First-principles data

DFT-PBE run on tetragonal Th2Sn (I4/mcm, No. 140), (112) surface finished: work function φ = 3.33 eV
DFT-r2SCAN run on ThRhC2 (Amm2) finished: volume per atom = 14.5 Å3/atom
r2SCAN+rVV10 run on Th2N2Te (P-3m1), (01-11) surface finished: surface energy = 0.87 J/m2
DD-r2SCANH with spin-orbit coupling run on trigonal Cs2PtF6 (P-3m1, No. 164) finished: computed band gap = 7.68 eV
r2SCAN+rVV10 run on SbO(AsO4) (C2/c), (110) surface finished: semilocal ionisation potential IP = E_vac − E_V = 10.64 eV, depth of the conduction band minimum below the vacuum level in semilocal DFT = 7.71 eV
VASP (PBEsol) run on WS2, doped with 10^20 cm⁻³ Nb, grown at 1100 °C with anion share 0.9 finished: decimal logarithm of the hole number density per cubic centimetre = 20.00, supersaturation (μ − μ_sat) = -0.682 eV
DFT-r2SCAN run on β-PrZnPO finished: elongation of the Wulff shape = 1, Wulff shape flatness = 1.32, Wulff area fraction of the main facet family = 69 %, weighted surface energy γ̄ (Wulff shape) = 0.63 J/m2, energy of formation for a particle 5 nanometres in size = -1.897 eV atom⁻¹, Wadell sphericity of the Wulff polyhedron = 0.84
DFT-r2SCAN run on trigonal Ba(OH)2 (P-3m1, No. 164) finished: volume per atom = 15.3 Å3/atom [measured: Ba(OH)2 (P21/c): volume = 12.54 Å³/atom (295 K, diffraction)]
DFT-r2SCAN run on tetragonal AcPdBiSb (P4/nmm, No. 129) finished: computed band gap = 0.00 eV
DFT-r2SCAN run on monoclinic BiAuW2O8 (C2/c, No. 15) finished: computed E_g (direct) = 2.52 eV
r2SCAN+rVV10 run on CuAlGeTe4 (I-4) finished: calculated density = 5.41 g/cm³, energy above the lowest-energy combination of other phases = 1 meV per atom, E_coh = 3.38 eV atom⁻¹
VASP (PBEsol) run on AlAs with 45% GaAs, doped with 10^20 cm⁻³ Be, grown at 800 °C with anion share 0.5 finished: decimal logarithm of the hole number density per cubic centimetre = 20.00, log10 dopant solubility [cm^-3] = 20.22, supersaturation (μ − μ_sat) = -0.104 eV
DFT-r2SCAN run on tetragonal DyNi2Ge2 (I4/mmm, No. 139) finished: E_f = -0.72 eV atom⁻¹
r2SCAN+rVV10 run on Nb3Au2 (I4/mmm), (110) surface finished: surface energy = 2.11 J/m2
r2SCAN+rVV10 run on monoclinic Hf2Te (C2/m, No. 12), (001) surface finished: surface energy = 0.81 J/m2
r2SCAN+rVV10 run on marcasite-type NiSe2, (101) surface finished: IP = 4.93 eV
DFT-r2SCAN run on Hf2V3Os (R-3m) finished: computed band gap = 0.00 eV
VASP (PBEsol with hybrid band edges) run on thallium-doped SnS with a dopant concentration of 10^20.4 cm⁻³, grown at 700 °C and anion share 1 finished: decimal logarithm of the hole number density per cubic centimetre = 20.40, base-10 logarithm of the compensating charge per cubic centimeter = 16.84
PBE segregation energy in McLean's isotherm run on Al with 0.3% Ca, 200 nm grains and Σ5(310) boundaries finished: solute retained in the grain interiors = 0.236 at%
r2SCAN+rVV10 run on monoclinic CuAuO3 (Cc, No. 9) finished: magnetization M = 0.00 μB/atom
DFT-PBEsol run on hexagonal Na3Si5B3O16 (P63, No. 173) finished: E_f = -2.62 eV atom⁻¹
DFT-r2SCAN run on tetragonal AcPd2Si2 (I4/mmm, No. 139) finished: magnetization M = 0.00 μB/atom
DFT-r2SCAN run on double perovskite Ba2GdNbO6 (I4/m, No. 87), neutral O vacancy finished: ΔM_tot per vacancy = 2 μB
HSE (32% exact exchange) with Kumagai-Oba charge correction run on +1.35%-strained Al12Ga36N48 containing Ge as an impurity finished: depth of the (+/−) charge transition level = -0.497 eV, optical ionization energy = 1.27 eV